formula & space group & theory & result & experimental value \\
\hline
ThCN & #12 & r2SCAN meta-GGA & electronic dielectric constant 6.61 & - \\
defect chalcopyrite cadmium gallium telluride & #82 & r2SCAN meta-GGA & electronic dielectric constant 8.70 & - \\
CsLiHfSe3 & Cmcm & r2SCAN meta-GGA & electronic dielectric constant 6.27 & - \\
KNa(OCN)₂ & #160 & r2SCAN meta-GGA & electronic dielectric constant 2.09; lowest optical phonon frequency at Γ -3 cm^-1; maximum phonon frequency ω_max at Γ (with NAC) 2326 cm^-1 & - \\
Na₂ZnGeS₄ & #82 & r2SCAN meta-GGA & electronic dielectric constant 4.32; lowest optical phonon frequency at Γ 83 cm^-1; maximum phonon frequency ω_max at Γ (with NAC) 422 cm^-1; mean polar phonon frequency 142 cm^-1 & - \\
NaCdP & #194 & r2SCAN meta-GGA & electronic dielectric constant 9.85; lowest optical phonon frequency -40 cm^-1; maximum phonon frequency ω_max at Γ (with NAC) 330 cm^-1 & - \\
RaZrO₃ & #221 & r2SCAN meta-GGA & electronic dielectric constant 4.56; lowest optical phonon frequency at Γ 120 cm^-1; maximum phonon frequency ω_max at Γ (with NAC) 648 cm^-1; mean polar phonon frequency 159 cm^-1 & - \\
ordered In₀.₅Ga₁.₅Se₃ & #1 & r2SCAN meta-GGA & electronic dielectric constant 6.67; lowest optical phonon frequency at Γ 46 cm^-1; maximum phonon frequency ω_max at Γ (with NAC) 296 cm^-1 & - \\
BeBrCl & #65 & r2SCAN meta-GGA & electronic dielectric constant 2.90 & - \\
niobium oxytrifluoride & #63 & r2SCAN meta-GGA & electronic dielectric constant 3.42 & - \\
ZnScAlO₄ & #160 & r2SCAN meta-GGA & electronic dielectric constant 3.76; lowest optical phonon frequency 112 cm^-1; maximum phonon frequency ω_max at Γ (with NAC) 778 cm^-1; maximum principal refractive index n_max 1.96; maximum principal value of the scandium Born effective charge tensor 4.18 e & - \\
barium pyroarsenate & #5 & r2SCAN meta-GGA & electronic dielectric constant 2.85; lowest optical phonon frequency at Γ -42 cm^-1; maximum phonon frequency ω_max at Γ (with NAC) 922 cm^-1 & - \\
ZrB₂O₄F₂ & #42 & HSE06 hybrid DFT & electronic dielectric constant 2.63; lowest optical phonon frequency at Γ 54 cm^-1; maximum phonon frequency ω_max at Γ (with NAC) 1566 cm^-1 & - \\
CH₂N₂ & #43 & r2SCAN meta-GGA & electronic dielectric constant 3.93; lowest optical phonon frequency at Γ 369 cm^-1; maximum phonon frequency ω_max at Γ (with NAC) 3466 cm^-1; mean polar phonon frequency 565 cm^-1 & - \\
Al2VO4(PO4) & P1 & r2SCAN meta-GGA & electronic dielectric constant 2.58; lowest optical phonon frequency at Γ 64 cm^-1; maximum phonon frequency ω_max at Γ (with NAC) 1237 cm^-1 & - \\
LiAl(CN2)2 & Pbcn & r2SCAN meta-GGA & electronic dielectric constant 3.48; lowest optical phonon frequency at Γ 78 cm^-1; maximum phonon frequency ω_max at Γ (with NAC) 2320 cm^-1; total hyperbolic bandwidth 567 cm^-1; lowest polar transverse optical phonon frequency ωTO 245 cm^-1 & - \\
K4OBr2 & I4/mmm & r2SCAN meta-GGA & electronic dielectric constant 2.56 & - \\
DySI & #59 & r2SCAN meta-GGA & electronic dielectric constant 4.48 & - \\
Cs₂AgScF₆ & #225 & r2SCAN meta-GGA & electronic dielectric constant 2.51; lowest optical phonon frequency 70 cm^-1; highest vibrational frequency 526 cm^-1 & - \\
rhombohedral potassium iodate & - & r2SCAN meta-GGA & electronic dielectric constant 3.41; lowest optical phonon frequency at Γ 86 cm^-1; maximum phonon frequency ω_max at Γ (with NAC) 807 cm^-1; mean polar phonon frequency 98 cm^-1 & - \\
TlLuF₆ & #148 & r2SCAN meta-GGA & electronic dielectric constant 2.32; lowest optical phonon frequency at Γ 93 cm^-1; maximum phonon frequency ω_max at Γ (with NAC) 567 cm^-1 & - \\
KMgBO3 & P213 & r2SCAN meta-GGA & electronic dielectric constant 2.37; lowest optical phonon frequency 102 cm^-1; maximum phonon frequency ω_max at Γ (with NAC) 1393 cm^-1; inverse effective dielectric constant (1/ε∞ − 1/ε_0) 0.251 & - \\
rubidium hexafluoroplatinate(IV) & #164 & r2SCAN meta-GGA & electronic dielectric constant 2.37; lowest optical phonon frequency at Γ 76 cm^-1; maximum phonon frequency ω_max at Γ (with NAC) 604 cm^-1 & - \\
potassium tantalate & #221 & r2SCAN meta-GGA & electronic dielectric constant 4.90; lowest optical phonon frequency at Γ 23 cm^-1; maximum phonon frequency ω_max at Γ (with NAC) 798 cm^-1; mean polar phonon frequency 23 cm^-1 & electronic permittivity = 4.3 (single crystal, infrared reflectivity) \\